Simulation summary

Crystal, Symmetry, System, Method, Remark, Result, experimental value
trigonal Ta2NbCN2, #156, -, optB88-vdW, doubtful: it includes the strain energy of another functional's geometry, ΔEf -1.18 eV/atom, -
1T-PtSe2, P-3m1, -3% biaxial strain in the (0001) plane, PBE+D3(BJ), -, min. optical phonon freq. at Γ (imag. as negative) 166.4 1/cm, -
InScO3, P63/mmc, -, SevenNet-0 (machine-learned potential), -, volume 13.2 Å3/atom, -
orthorhombic GaAl5P6, #25, -, PBEsol, -, volumetric mass density 2.647 g/cm^3; average nearest-neighbor distance 2.366 Å; unit cell dimension a 3.868 Å; unit-cell parameter b 11.60 Å; cell parameter along the c axis 5.459 Å; mean P-site bond distance (CN = 4) 2.367 Å, -
tetragonal Pt3Ni3GeSi2, #119, biaxially strained by +1.5% in the (001) plane, PBE, -, volume 14.9 Å3/atom, -
tetragonal Ba2ZrTiO6, #123, +3% [110] uniaxial strain, PBE0, -, calculated minimum vertical band gap 4.016 eV, -
monoclinic Ge3Si8C, #8, -1.5% [100] uniaxial strain, PET-OMAD-S (machine-learned potential), -, volume 19.6 Å3/atom, -
TiSe2, -, two-dimensional (2D) nanosheet, r2SCAN, -, unit cell dimension a 3.559 Å; average nearest-neighbor distance 2.556 Å; thickness d from the bottommost to the topmost atom 3.042 Å, -
rutile GeO2, P42/mnm, -, PBEsol, -, volume 9.4 Å3/atom, volume = 9.22 Å³/atom (diffraction)
trigonal Mo3ReS4Se4, #156, -, PBE+D3(BJ), -, ΔEf -0.70 eV/atom, -
rhombohedral ScIn2AlO6, #146, -, MACE-MPA-0 (machine-learned potential), -, elastic stiffness c44 73.31 GPa; Poisson's ratio from the Hill-averaged bulk and shear moduli 0.298; vL (polycrystal) 6.934 km/s; polycrystalline shear wave velocity 3.722 km/s; Debye temperature from elastic constants 545.5 K, -
monoclinic CrMnB8, #12, biaxially strained by +0.5% in the (001) plane, PBEsol, -, longest B–neighbour distance in the first coordination sphere 2.200 Å; out-of-plane strain ε⊥ for the (001) orientation -0.263 %, -
CuAu-I AlGaAs2, -, biaxially strained by -1.5% in the (110) plane, GFN1-xTB (tight binding), -, strain energy 2.761 meV atom⁻¹; average in-plane stress (tensile positive) -1.314 GPa, -
NbSe2, -, "two-dimensional (2D) nanosheet, in the unit cell of MoSe2", revPBE, without LO-TO splitting, highest phonon wavenumber at q = 0 (without LO–TO splitting) 308 1/cm, -
rhombohedral MgCdSe2, #160, -, vdW-DF-C09, -, ΔEf -0.89 eV/atom, -
orthorhombic CsCNS, #62, biaxially strained by +1% in the (001) plane, PBE+D3(BJ), -, electron effective mass 0.88 m_e, -